{"formula": "Hg3S2I2", "sg": "I213", "xc": "HSE06+D3", "mean atomic volume [Å3/atom]": 30.7}
{"formula": "Mg₂Ti₃Ta₂O₁₃", "sg": "Pm, #6", "case": "NM calculation", "xc": "PBE", "mean atomic volume [Å3/atom]": 12.3}
{"formula": "MnAsO₄", "sg": "I4₁md, #109", "xc": "r2SCAN+rVV10", "mean atomic volume [Å3/atom]": 9.7, "expt.": "MnAsO4 (P21/c): volume 11.89 Å³/atom (293 K, diffraction)"}
{"formula": "Na₄O(O₂)", "sg": "Pmna, #53", "xc": "PBE", "mean atomic volume [Å3/atom]": 14.7}
{"formula": "Mg₂NbN₃", "sg": "C2/c, #15", "xc": "HSE06", "mean atomic volume [Å3/atom]": 12.2}
{"formula": "Sr₂BN₂Cl", "sg": "Pnma, #62", "xc": "r2SCAN", "mean atomic volume [Å3/atom]": 19.9, "expt.": "volume 19.87 Å³/atom (diffraction)"}
{"formula": "LiAgVO₄", "sg": "I2₁2₁2₁, #24", "xc": "r2SCAN", "mean atomic volume [Å3/atom]": 11.5}
{"formula": "Sr4La3Sb4Cl6", "sg": "R-3m", "xc": "r2SCAN", "mean atomic volume [Å3/atom]": 32.1}
{"formula": "MgZn(OH)₄", "sg": "Pm, #6", "xc": "r2SCAN+D3", "mean atomic volume [Å3/atom]": 7.8}
{"formula": "Cu₃O₄", "sg": "Cmmm, #65", "xc": "r2SCAN+rVV10", "mean atomic volume [Å3/atom]": 11.3}
{"formula": "NaCl-type ZrS", "xc": "r2SCAN", "mean atomic volume [Å3/atom]": 17.8, "expt.": "ZrS (P4/nmm): volume 19.88 Å³/atom (diffraction)"}
{"formula": "PmAu₅Zn", "sg": "I4̄m2, #119", "xc": "r2SCAN", "mean atomic volume [Å3/atom]": 19.1}
{"formula": "ThPt₂", "sg": "I4/mmm, #139", "case": "NM calculation", "xc": "r2SCAN", "mean atomic volume [Å3/atom]": 21.1}
{"formula": "YO(OH)", "sg": "R3", "xc": "PBE", "mean atomic volume [Å3/atom]": 11.2}
{"formula": "Sr₂Pb", "sg": "Pnma, #62", "xc": "r2SCAN+rVV10", "mean atomic volume [Å3/atom]": 38.3, "expt.": "volume 38.47 Å³/atom (diffraction)"}
{"formula": "NaFeAlH₆", "sg": "F4̄3m, #216", "xc": "PBE", "mean atomic volume [Å3/atom]": 7.0}
{"formula": "NbI₄", "sg": "Cmc2₁, #36", "xc": "r2SCAN+D4", "mean atomic volume [Å3/atom]": 37.2}
{"formula": "Th3P4-type Sm₃Te₄", "xc": "r2SCAN", "mean atomic volume [Å3/atom]": 30.3}
{"formula": "RbSc(CO₃)₂", "sg": "R3̄, #148", "xc": "r2SCAN", "mean atomic volume [Å3/atom]": 13.6}
{"formula": "CsLaI₃", "sg": "P6₃/mmc, #194", "xc": "r2SCAN+rVV10", "mean atomic volume [Å3/atom]": 46.6}
{"formula": "Lu₅Mn₂O₁₂", "sg": "C2/m, #12", "xc": "PBE", "mean atomic volume [Å3/atom]": 12.2}
{"formula": "TiFe5Si2", "sg": "P4/mmm", "xc": "r2SCAN", "mean atomic volume [Å3/atom]": 10.9}
{"formula": "Lu3O4I", "sg": "P4/mmm", "xc": "HSE06", "mean atomic volume [Å3/atom]": 17.3}
{"formula": "TlTiCl₃", "sg": "Cmcm, #63", "xc": "r2SCAN+U+rVV10", "mean atomic volume [Å3/atom]": 25.3}